With DFT-r2SCAN, we obtain for NiPS3 [C2/m] an E_f of -0.42 eV atom⁻¹. Calculations on half-Heusler HfCoSb [F-43m] with B3LYP yield an incompressibility of 141 GPa. Calculations on half-Heusler TiCoSb with PBE0 yield a net spin moment of 0.00 μ_B/atom. With PBE+D3, we obtain for Hg7InS6Cl5 [P-1] a volume of 25.5 Å³/atom. In experiments on it, the volume is 25.02 Å³/atom (293 K, diffraction). With BEEF-vdW, we obtain for Heusler Ni2MnIn a spin moment at the Ni site of 0.35 μ_B and a spin moment at the Mn site of 3.69 μ_B. Experiment gives it an ordered moment of 0.2 μB (for Ni, 50 K, neutron powder diffraction) and an ordered moment of 3.7 μB (for Mn, 15 K, XMCD). With vdW-DF-cx, we obtain for alpha-BaZn2As2 a cell parameter a of 9.887 Å, a b of 4.225 Å and a unit-cell parameter c of 10.817 Å. Experimentally, BaZn2As2 (Pnma) has a = 10.01, b = 4.246, c = 10.91 Å (diffraction, on the paper's own axes). With PET-OMATPES (a learned potential that was trained on r2SCAN), at its own relaxed structure and not DFT's, we obtain for Heusler Ru2MnGa [Fm-3m] an E_f of -0.35 eV atom⁻¹. With PBE+D3, we obtain for LuSi [Cmcm] a volume of 19.3 Å³/atom.